Computed values

Within DFT-PBEsol, an atomically thin sheet of Bi<sub>2</sub>InSbTe<sub>6</sub> (remark: doubtful) is found to have an ionization potential (IP) of 5.06 eV.
An atomically thin sheet of 1T-PtSe<sub>2</sub> (1-layer) was studied in DFT-PBE, where its ionization potential (IP) equals 5.64 eV.
Li<sub>2</sub>ScBiS<sub>4</sub>(010) surface (space group C2/m) (thickness t = 5.7 Å) was studied in DFT-PBEsol, where its ionization potential (IP) equals 4.97 eV.
The (010) surface of Cd2ZnS2Se (space group Imm2) (18.2 Å film) was studied in DFT-PBEsol, where its ionization potential (IP) equals 5.72 eV.
Within PW91, the (010) surface of AgInS2 (space group Pna21) (8.2 Å film) is found to have an ionization potential (IP) of 5.92 eV.
A sheet of Sb2SeTe2 (space group R3m) (2 layers) was studied in r2SCAN+D4 (remark: doubtful), where its ionization potential (IP) equals 4.59 eV.
Within r2SCAN+D3(BJ), an atomically thin sheet of romarchite (SnO) (1-layer) is found to have an ionization potential (IP) of 5.70 eV. As measured, SnO (P4/nmm) has an ionisation energy of 4.65 eV (film, p-type, measured in air, photoelectron spectroscopy in air).
Within DFT-PBE, NaLiO<sub>8</sub>Cl<sub>2</sub>(010) surface (space group Amm2) (thickness t = 6.8 Å) is found to have an ionization potential (IP) of 7.72 eV.
Within HSE06@PBE, ordered Ge<sub>0.5</sub>Si<sub>0.5</sub>O<sub>2</sub>(001) surface (space group P-42<sub>1</sub>m) (thickness t = 16.7 Å) is found to have an ionization potential (IP) of 7.74 eV.
The (100) surface of Ga3As2P (space group I-4m2) (8.0 Å film) was studied in r2SCAN+rVV10, where its ionization potential (IP) equals 5.30 eV.
A sheet of β-GaS (space group P63/mmc) (3 layers) was studied in PBEsol+D3, where its ionization potential (IP) equals 5.75 eV. When GaS (P63/mmc) is measured, the ionisation energy is 6.5 eV.
Within DFT-PBEsol, the (100) surface of rutile TiO2 (space group P42/mnm) (11.5 Å film) is found to have an ionization potential (IP) of 7.64 eV. As measured, TiO2 (P42/mnm) has an ionisation energy of 8.2 eV ((110) face).
The (010) surface of SnGe2 (space group Imm2) (6.4 Å film, hydrogen-capped) was studied in PBE+D3, where its ionization potential (IP) equals 4.37 eV.
In<sub>2</sub>AlSb<sub>3</sub>(11-20) surface (space group P3m1) (thickness t = 9.1 Å) was studied in HSE06@PBE, where its ionization potential (IP) equals 4.98 eV.
GeS(11-20) surface (space group R3m) (thickness t = 11.3 Å) was studied in DFT-PBEsol, where its ionization potential (IP) equals 4.84 eV. Experimentally, GeS (orthorhombic layered, Pnma) has an ionisation energy of 5.74 eV (XPS).
In<sub>2</sub>AlAs<sub>3</sub>(100) surface (space group I-4m2) (thickness t = 8.4 Å) was studied in DFT-PBEsol, where its ionization potential (IP) equals 5.01 eV.
ZrO<sub>2</sub>(100) surface (space group P4<sub>2</sub>/nmc) (thickness t = 9.1 Å) was studied in DFT-HSE06, where its ionization potential (IP) equals 6.01 eV.
The (10-10) surface of wurtzite ZnSe (space group P63mc) (14.0 Å film) was studied in DFT-r2SCAN, where its ionization potential (IP) equals 5.94 eV. As measured, ZnSe (F-43m) has an ionisation energy of 6.76 eV.
Within DFT (LDA), an atomically thin sheet of ordered Al<sub>0.25</sub>In<sub>0.75</sub>Se (space group P1) (4 layers thick) (remark: doubtful) is found to have an ionization potential (IP) of 5.44 eV.
Within PBE+D3, SrAl<sub>2</sub>Si<sub>2</sub>(11-20) surface (space group P-3m1) (thickness t = 10.4 Å) is found to have an ionization potential (IP) of 3.58 eV.
Within PBEsol+D3(BJ), CdZn<sub>2</sub>Se<sub>3</sub>(010) surface (space group Imm2) (thickness t = 18.7 Å) is found to have an ionization potential (IP) of 5.66 eV.
Within rVV10, TiC(0001) surface (space group P6<sub>3</sub>/mmc) (thickness t = 8.6 Å) is found to have an ionization potential (IP) of 4.71 eV.
IrSi(001) surface (space group P2<sub>1</sub>3) (thickness t = 4.7 Å) was studied in DFT (LDA), where its ionization potential (IP) equals 5.06 eV.
zinc-blende Si<sub>0.5</sub>Ge<sub>0.5</sub>(110) surface (hydrogen-terminated film, 9.8 Å thick) was studied in HSE06@PBE, where its ionization potential (IP) equals 4.90 eV.
A thin (10-10)-oriented layer of Sc<sub>2</sub>AlN<sub>3</sub> (t<sub>film</sub> ≈ 8 Å, surface ∥ parent {211}_cubic, outermost Sc → Lu) was studied in r2SCAN+rVV10, where its ionization potential (IP) equals 3.56 eV.
Within DFT-PBEsol, the (100) surface of AlTaO4 (space group C2/m) (5.8 Å film) is found to have an ionization potential (IP) of 7.68 eV.
A sheet of Bi2Sb2STe5 (space group Pm) (3 layers) was studied in r2SCAN+D3(BJ) (remark: doubtful), where its ionization potential (IP) equals 5.31 eV.
Within DFT-PBEsol, the (110) surface of zinc-blende GaSb (space group F-43m) (13.0 Å film) is found to have an ionization potential (IP) of 4.51 eV. Measurements on it find an ionisation energy of 4.76 eV (single crystal, (110) face, photoelectric threshold).
MgHgZnTe<sub>3</sub>(11-20) surface (space group P3m1) (thickness t = 6.7 Å) was studied in PBE+D3, where its ionization potential (IP) equals 5.19 eV.
GaAl<sub>3</sub>P<sub>3</sub>As(11-20) surface (space group R3m) (thickness t = 9.7 Å) was studied in r2SCAN+rVV10, where its ionization potential (IP) equals 5.77 eV.
The (110) surface of zinc-blende CdTe (space group F-43m) (7.0 Å film) was studied in DFT-PBE, where its ionization potential (IP) equals 5.28 eV. Experimentally, it has an ionisation energy of 5.8 eV ((110) face).
InGaAlAs<sub>3</sub>(010) surface (space group Imm2) (thickness t = 8.2 Å) was studied in DFT-PBE, where its ionization potential (IP) equals 4.88 eV.